When Lu2NiZnO6 (space group C2/m) is calculated with GGA-PBEsol, the hole conductivity effective mass (directional harmonic mean) is 3.056 mₑ. We ran HSEsol on trigonal RbInBiH (space group P3m1, no. 156) and found that its electron effective mass m* is 0.04 mₑ. We ran LDA on tetragonal Cs2PdCdBr6 (space group I4/mmm, no. 139) and found that its electron effective mass m* is 0.85 mₑ. When cubic Nb7Ru (space group Im-3m, no. 229) is calculated with vdW-DF2, the mean density of states in a window of roughly ±0.2 eV centred on E_F is 1.055 states/eV per atom. When hexagonal FeMg6Ge2 (space group P-62m, no. 189) is calculated with MACE-MPA-0 (machine-learned potential), the ΔE_f is 0.0 eV/atom. As measured, unstrained ZrB2 (P6/mmm) has a volume of 10.18 Å³/atom (diffraction). We ran SOGGA on AlB2-type ZrB2 (space group P6/mmm) (-3% uniaxial strain along [1-100]) and found that its volume is 10 A^3/atom. We ran GGA-PBEsol on rhombohedral Sn7C6Si (space group R3m, no. 160) and found that its ΔE_f is 0.9 eV/atom. We ran TASK on trigonal InGaS2 (space group P3m1, no. 156) and found that its electron effective mass m* is 0.28 mₑ. We ran LDA on trigonal Sc2CuGa3 (space group P3m1, no. 156) and found that its ΔE_f is -0.7 eV/atom. We ran PET-OMat-S (machine-learned potential) on tetragonal CoPd6Al (space group P4/mmm, no. 123) (remark: not the ground state) and found that its single-crystal elastic constant C44 is 83.65 GPa, its Γ-point frequency of the computational cell's topmost phonon branch is 221.0 cm^-1, its Poisson's ratio ν_H in the Hill approximation is 0.347, its longitudinal sound velocity v_l (polycrystalline) is 4.743 km s⁻¹, its speed of sound (shear waves, polycrystal) is 2.296 km s⁻¹ and its θ_D^el is 314.0 K. When monoclinic In2ScAlO6 (space group C2/m, no. 12) is calculated with HSE, the ΔE_f is -2.4 eV/atom. We ran PBE0-1/3 on monoclinic ZrTeSe4 (space group C2/m, no. 12) and found that its computed energy band gap is 2.1 eV.